Calculated properties

When ZnP2 (P41212) is measured, the volume is 19.99 Å³/atom (diffraction). With PET-MAD-S 1.6 (machine-learned potential), we obtain for ZnP2 [Pna21] a volume of 19.7 Å³ per atom.